Computed values

Compound & Space group & System & Theory & Remark & Result & observed \\
\hline
trigonal MgZnSSe & P3m1, No. 156 & at 3 GPa & rev-vdW-DF2 & - & hole mass (harmonic mean over directions) 0.393 m_e & - \\
orthorhombic CuSn$_4$ & Ccce, No. 68 & - & CHGNet 0.3.0 (machine-learned potential) & - & volume 24.8 Å³ per atom & - \\
tetragonal La$_2$AlRuSe$_6$ & P4/mmm, No. 123 & - & MACE-MPA-0 (machine-learned potential) & - & formation energy -0.90 eV per atom & - \\
dhcp aluminum & - & - & EAM (force field) & - & elastic constant C44 16.71 GPa & - \\
hexagonal tin carbide & P6$_3$mc, No. 186 & -0.8% uniaxial strain along [1-100] & GGA-PBEsol & - & lattice constant a 3.532 Å; lattice constant c 11.62 Å; density 6.877 g/cm³; mean distance to the nearest neighbour 2.168 Å; shortest distance from C to its first shell of neighbours 2.167 Å; longest distance from C to its first shell of neighbours 2.180 Å & - \\
tungsten disulfide & - & isolated sheet, +0.75% biaxial strain in its plane & revPBE & without LO-TO splitting & highest zone-center phonon 415 cm⁻¹ & - \\
cobalt chloride & - & isolated sheet & GGA-PBE & - & magnetic moment 1.00 μB per atom & - \\
Hf3ZrSe8 & P-4m2 & - & SevenNet-0 (machine-learned potential) & - & bulk modulus 97 GPa & - \\
hexagonal WVSb$_2$ & P$\bar{6}$m2, No. 187 & - & rSCAN & - & formation energy 0.34 eV per atom & - \\
HfTaW2Mo2 & Imm2 & - & GGA-PBEsol & - & formation energy -0.06 eV per atom & - \\
rhombohedral GaAlN$_2$ & R3m, No. 160 & - & PBE+D3(BJ) & without LO-TO splitting & highest zone-center phonon 712 cm⁻¹ & - \\
melilite-type Ba$_2$CoSi$_2$O$_7$ & - & no spin & GGA-PBEsol & - & lattice constant a 8.362 Å; lattice constant c 5.188 Å; density 4.593 g/cm³; mean distance to the nearest neighbour 1.817 Å & Ba2CoSi2O7 (P-421m): a = 8.171, c = 5.337 Å (293 K, diffraction) \\
MgLi2 & Fd-3m & - & GGA-PBE & without LO-TO splitting & highest zone-center phonon 488 cm⁻¹ & - \\
Ta5Ge3 & I4/mcm & +1% uniaxial strain along [110], other dimensions held & PET-OMat-S (machine-learned potential) & - & energy relative to the unstrained cell 1.798 meV/atom; uniaxial stress, positive in tension 3.380 GPa & - \\
tetragonal Sr$_2$In$_3$As$_3$ & P4mm, No. 99 & - & PBE+D2 & doubtful & density of states within about 0.2 eV of the Fermi level 0.271 states/eV per atom & - \\
Au2NaClBr2 & P3m1 & - & r²SCAN & - & computed smallest direct gap 0.297 eV & - \\
trigonal KAlSiO$_4$ & P31c, No. 159 & -1% biaxial strain in the (0001) plane & HSE06@PBE & - & computed band gap 6.40 eV & - \\
K2Mn2Nb4O13 & C2/m & - & PBE+U & - & largest spin moment on one atom 4.590 μB & - \\
WO2 & - & sheet & GGA-PBE & - & hole mass (harmonic mean over directions) 0.786 m_e; mean in-plane Young's modulus of the sheet 239.4 N/m & - \\
BiF$_6$K$_2$Na & #123 & - & PET-OMAD-S (machine-learned potential) & - & volume 18.7 Å³ per atom & - \\
R8 silicon & R$\bar{3}$, No. 148 & - & EDIP (force field) & doubtful: it relaxed to a cell whose proportions differ from the given one's by over 8% & bulk modulus 101 GPa & bulk modulus = 108 GPa (Si-XII (r8), pressure derivative fixed at 5, compression) \\
rhombohedral CuTaO$_3$ & R$\bar{3}$c, No. 167 & - & GGA-PBE & - & shear modulus (Hill average) 63.13 GPa; Young's modulus (Hill average) 172.6 GPa; highest zone-centre vibration of the computed cell 809.6 cm⁻¹; Poisson's ratio (Hill average) 0.367; longitudinal speed of sound in a polycrystal 5.912 km/s; transverse speed of sound in a polycrystal 2.713 km/s & - \\
orthorhombic PtPdGe$_2$ & Pmc2$_1$, No. 26 & - & GGA-PBEsol & - & longest distance from Pt to its first shell of neighbours 2.964 Å & - \\
hexagonal titanium diboride & - & -2% biaxial strain in the (11-20) plane & GGA-PBEsol & - & lowest optical phonon at the zone centre (negative if imaginary) 538.0 cm⁻¹ & - \\
orthorhombic ScNbGe$_2$ & Pmn2$_1$, No. 31 & - & GGA-PBE & doubtful & density of states within about 0.2 eV of the Fermi level 0.262 states/eV per atom & - \\
trigonal CrNiSe$_2$ & P$\bar{3}$m1, No. 164 & at 7.5 GPa & AM05 & - & magnetic moment 0.57 μB per atom & - \\
hexagonal Co$_2$MoVP$_4$ & P$\bar{6}$m2, No. 187 & - & MACE-MPA-0 (machine-learned potential) & - & elastic constant C44 145.3 GPa & - \\
monoclinic Bi$_4$O$_3$S$_3$ & P2/m, No. 10 & - & r²SCAN & - & formation energy -0.59 eV per atom & - \\
orthorhombic Ti$_3$Co$_2$SiP$_2$ & Cmcm, No. 63 & - & GGA-PBE & - & volume 13.1 Å³ per atom & - \\
trigonal InGa$_5$P$_6$ & P3m1, No. 156 & - & PET-OMat-S (machine-learned potential) & - & elastic constant C44 37.11 GPa; Poisson's ratio (Hill average) 0.248; Vickers hardness (empirical estimate) 6.611 GPa; longitudinal speed of sound in a polycrystal 5.631 km/s; transverse speed of sound in a polycrystal 3.258 km/s; elastic Debye temperature 385.5 K & - \\
monoclinic W$_2$Mo$_2$SSe$_7$ & Cm, No. 8 & +1.5% biaxial strain in the (100) plane & CHGNet 0.3.0+D3(BJ) (machine-learned potential) & - & volume 19.9 Å³ per atom & - \\
MoSnS2Se2 & P3m1 & - & r²SCAN & - & computed band gap 0.00 eV & - \\